DFT results

Calculations on GaVC2 (space group R3m) (on the lattice of AlVC2) with GGA-PBE yield a lowest zone-centre optic mode frequency (negative when imaginary) of 154.1 cm^-1.
Calculations on YSc2InN4 (space group I-4m2, tetragonal) with r²SCAN yield a mean atomic volume of 12.6 A^3/atom.
Calculations on MgS (space group P6_3mc, hexagonal) (biaxial ε∥ = +2%, (0001) plane) with GGA-PBEsol yield an ε(0) of 6.9. Experimentally, unstrained MgS (rock salt, Fm-3m) has a static permittivity of 11.
Calculations on β-GaAlO3 (biaxial ε∥ = -2%, (001) plane) with GLLB-SC yield a calculated smallest direct gap of 6.588 eV. In experiments on GaAlO3 (alloy, R-3c), the band gap is 6.45 eV (film, XPS energy-loss onset).
Calculations on PbSc2B2Se7 (space group R32, rhombohedral) with MACE-MPA-0 (machine-learned potential) (remark: without LO-TO splitting) yield a highest Γ-point phonon frequency of 653 cm^-1.
With GGA-PBE, we obtain for ordered Si1.5Ge0.5C (space group Cm, monoclinic) (biaxial ε∥ = -0.8%, (001) plane) an average DOS within approximately ±0.4 eV of the Fermi level of 0.143 states/eV per atom.
Calculations on PdTiN2 (space group P63/mmc) (on the lattice of CuTiN2) with GGA-PBEsol yield an average DOS within approximately ±0.2 eV of the Fermi level of 0.512 states/eV per atom.
Calculations on Pb2HfSnO6 (space group Pmm2) with GGA-PBEsol yield a mean atomic volume of 13.9 A^3/atom.
Calculations on CoPdNi (space group I4mm, tetragonal) with LAK yield a net spin moment of 1.05 Bohr magnetons per atom.
Calculations on Pb2BiNbO6 (space group I4/m) with r²SCAN yield a hole eff. mass (directional harmonic avg.) of 0.434 m₀.
With GGA-PBE, we obtain for FeCoNi2 (space group Pmm2) a cell parameter a of 2.502 Å, a b lattice parameter of 3.518 Å, a c of 5.076 Å, a density of 8.628 g/cc, a mean nearest-neighbour (NN) spacing of 2.483 Å and a minimum distance from Ni to its nearest neighbors of 2.473 Å.
With GGA-PBEsol, we obtain for ordered Ge0.75Si0.25O2 (space group R-3, rhombohedral) (biaxial ε∥ = -1%, (10-10) plane) a mean atomic volume of 8.2 A^3/atom.
Calculations on NiSi2 (space group I4/mmm, tetragonal) with GGA-PBEsol yield an average DOS within approximately ±0.2 eV of the Fermi level of 0.547 states/eV per atom, an average Fermi velocity of 6.245 10⁵ m/s and a ΔE vs. fluorite phase of 389.5 meV per atom.
Calculations on a sheet of Cr3Se4 with DFT-LDA yield a calculated E_gap of 0.00 eV.
Calculations on Co2B (space group I4/mcm, tetragonal) with SevenNet-0 (machine-learned potential) yield a mean atomic volume of 8.7 A^3/atom. When it is measured, the volume is 8.85 Å³/atom (diffraction).
With EAM (force field), we obtain for C16 Zr2Ni (space group I4/mcm, tetragonal) (biaxial ε∥ = -0.8%, (001) plane) a mean atomic volume of 17.7 A^3/atom. Experimentally, unstrained Zr2Ni (I4/mcm) has a volume of 18.47 Å³/atom (diffraction).